Calculated properties

| formula | space group | system | theory | remark | result | lab value |
|---|---|---|---|---|---|---|
| Sr2AlNbO6 | Fm-3m | Ga substituting for Al, 1 in 4 | HSE06 | - | calculated widest band gap in the vicinity of the Fermi level 4.588 eV; calculated occupied-unoccupied gap 4.588 eV | - |
| YAG (yttrium aluminum garnet) | - | Hf_Y center, 1 in every 12 substituted | HSE06+SOC | - | calculated widest band gap in the vicinity of the Fermi level 4.966 eV; calculated occupied-unoccupied gap 1.201 eV; total spin magnetic moment of the cell 0.993 μ_B; maximum local spin moment 0.525 μ_B; largest absolute orbital contribution to an atom's magnetic moment 0.039 μ_B | undoped Y3Al5O12 (Ia-3d): optical gap = 6.9 eV (295 K, host exciton peak) |
| Al1 In1 N6 Sc4 | P3m1 | C_N center (site 1 of 6), 1 in every 24 substituted | HSE06 | doubtful: the k-mesh, or the interpolation on it, may be too coarse | calculated widest band gap in the vicinity of the Fermi level 1.161 eV | - |
| H1 Ta1 Te2 | R3m | - | HSE03 | - | calculated widest band gap in the vicinity of the Fermi level 1.636 eV; calculated occupied-unoccupied gap 1.636 eV | - |
| Al2 As5 Ga4 P1 | Pm | V_As (q = 0) center (site 5 of 5), cell size N_atoms = 24 | HSE06 | doubtful: the moment doesn't fit the electron count, so bands are partly filled on this k-mesh | calculated widest band gap in the vicinity of the Fermi level 0.427 eV; calculated occupied-unoccupied gap 0.000 eV; total spin magnetic moment of the cell 0.750 μ_B; maximum local spin moment 0.072 μ_B | - |
| spinel cadmium indate | - | - | evGW0@r²SCAN | - | calculated widest band gap in the vicinity of the Fermi level 2.275 eV; calculated occupied-unoccupied gap 2.275 eV | - |
| Al5 Ga1 P3 Sb3 | Pmm2 | - | HSE06 | - | calculated widest band gap in the vicinity of the Fermi level 0.782 eV; calculated occupied-unoccupied gap 0.782 eV | - |
| Cd4 Hg2 Se5 Te1 | P3m1 | V_Te (q = 0) center, cell size N_atoms = 48 | HSEsol | - | calculated widest band gap in the vicinity of the Fermi level 0.727 eV; calculated occupied-unoccupied gap 0.727 eV | - |
| orthorhombic magnesium germanium nitride | Pna2_1 | - | r²SCAN50 | - | calculated widest band gap in the vicinity of the Fermi level 7.066 eV; calculated occupied-unoccupied gap 7.066 eV | MgGeN2 (Pna21): band gap = 4.28 eV (film, optical transmittance) |
| Al2 Fe2 Ir1 Rh1 Ti2 | P-4m2 | V_Ir (q = 0) center, cell size N_atoms = 32 | MS1 | - | calculated widest band gap in the vicinity of the Fermi level 0.703 eV; calculated occupied-unoccupied gap 0.000 eV | - |
| In2S3 (indium(III) sulfide) | I4_1md | Se_S center (2-fold site), 1 in every 18 substituted | r2SCAN | - | calculated widest band gap in the vicinity of the Fermi level 2.233 eV; calculated occupied-unoccupied gap 2.233 eV | undoped In2S3 (I41/amd): band gap = 2.12 eV (powder, optical characterisation) |
| TiMn2S6 | - | neutral S vacancy (next to 2 Mn and 1 Ti) in a sheet, 27-atom cell | HSE06 | doubtful: the run may have ended in a false, metastable or unconverged electronic or spin state | calculated widest band gap in the vicinity of the Fermi level 0.593 eV; calculated occupied-unoccupied gap 0.593 eV; total spin magnetic moment of the cell 18 μ_B; maximum local spin moment 3.562 μ_B | - |
| Au1 Cd1 K1 Se2 | P-1 | - | r²SCAN0 | - | calculated widest band gap in the vicinity of the Fermi level 3.623 eV; calculated occupied-unoccupied gap 3.623 eV | - |
| HgTe (mercuric telluride) | P3_221 | - | HSE06 | - | calculated widest band gap in the vicinity of the Fermi level 1.338 eV; calculated occupied-unoccupied gap 1.338 eV | HgTe (phase not stated): band gap = 0.0 eV (zero-gap material) |
| Cd2 Hg1 Te4 Zn1 | R3m | Bi_Te center (next to 1 Cd and 3 Hg), 1 in every 16 substituted | r²SCAN+D3(BJ)-ATM | doubtful: the moment doesn't fit the electron count, so bands are partly filled on this k-mesh | calculated widest band gap in the vicinity of the Fermi level 0.226 eV; calculated occupied-unoccupied gap 0.000 eV | - |
| Al1 N6 Sc3 Y2 | Pm | - | MS0 | - | calculated widest band gap in the vicinity of the Fermi level 0.613 eV; calculated occupied-unoccupied gap 0.613 eV | - |
| Cr1 O8 Rb1 S2 | P-3 | N_O center (4-fold site), 1 in every 24 substituted | PBEsol | - | calculated widest band gap in the vicinity of the Fermi level 1.738 eV; calculated occupied-unoccupied gap 0.000 eV | - |
| Ag1 Au1 F6 | P312 | O_F center, 1 in every 18 substituted | HSE06 | - | calculated widest band gap in the vicinity of the Fermi level 2.102 eV; calculated occupied-unoccupied gap 2.102 eV; total spin magnetic moment of the cell 1 μ_B; maximum local spin moment 0.674 μ_B | - |
| F6 Li1 Os1 | R-3 | - | LDA | - | calculated widest band gap in the vicinity of the Fermi level 2.671 eV; calculated occupied-unoccupied gap 0.797 eV | - |
| Se1 Sr6 Te5 | C2/m | - | DD-RSH-CAM | - | calculated widest band gap in the vicinity of the Fermi level 3.002 eV; calculated occupied-unoccupied gap 3.002 eV | - |
| Al3 Ga5 Se7 Te1 | P3m1 | - | HSE06+D3(BJ) | - | calculated widest band gap in the vicinity of the Fermi level 1.204 eV; calculated occupied-unoccupied gap 1.204 eV | - |
| WOCl4 | I4 | - | MS0 | - | calculated widest band gap in the vicinity of the Fermi level 2.114 eV; calculated occupied-unoccupied gap 2.114 eV | - |
| Au1 Br6 Cs2 Cu1 | I4/mmm | - | HSE06 | - | calculated widest band gap in the vicinity of the Fermi level 2.108 eV; calculated occupied-unoccupied gap 1.531 eV | - |
| Au1 I4 K5 | I4/mmm | Li_i (q = 0) center, cell size N_atoms = 30 | HSE06 | - | calculated widest band gap in the vicinity of the Fermi level 3.166 eV; calculated occupied-unoccupied gap 0.000 eV | - |
| Al1 Cu1 Mg2 Se4 | I-42m | Zn_Mg center, 1 in every 8 substituted | GW (G0W0@r²SCAN) | - | calculated widest band gap in the vicinity of the Fermi level 2.336 eV; calculated occupied-unoccupied gap 2.336 eV | - |
| As1 Co1 O6 Sr1 | P312 | Co_i (q = 0) center, cell size N_atoms = 27 | PBEsol | doubtful | calculated widest band gap in the vicinity of the Fermi level 1.012 eV | - |
| Tl2CdSnCl6 | R3 | In substituting for Sn, 1 in 4 | r2SCAN | doubtful: a missing or small moment may come from starting with too little spin, or none | calculated widest band gap in the vicinity of the Fermi level 1.537 eV; calculated occupied-unoccupied gap 0.000 eV | - |
| Cd4 S5 Te3 Zn4 | P3m1 | - | HSE06 | - | calculated widest band gap in the vicinity of the Fermi level 0.634 eV; calculated occupied-unoccupied gap 0.634 eV | - |
| Mg2Pb5S4Se3 | R3m | neutral Se interstitial, 42-atom cell | HSE06 | - | calculated widest band gap in the vicinity of the Fermi level 0.877 eV; calculated occupied-unoccupied gap 0.877 eV | - |
| Hg3 Mg1 S6 Zn2 | Cm | - | HSE12 | - | calculated widest band gap in the vicinity of the Fermi level 2.172 eV; calculated occupied-unoccupied gap 2.172 eV | - |
| beta-CuCNS | R3m | - | TASK | - | calculated widest band gap in the vicinity of the Fermi level 2.982 eV; calculated occupied-unoccupied gap 2.982 eV | band gap = 3.6 eV (beta, hexagonal (rhombohedral), powder, UV-visible absorption) |
| Cl2 Cs2 F4 Rh1 | I4/mmm | V_Cs (q = 0) center, cell size N_atoms = 36 | HISS | doubtful | calculated widest band gap in the vicinity of the Fermi level 2.720 eV | - |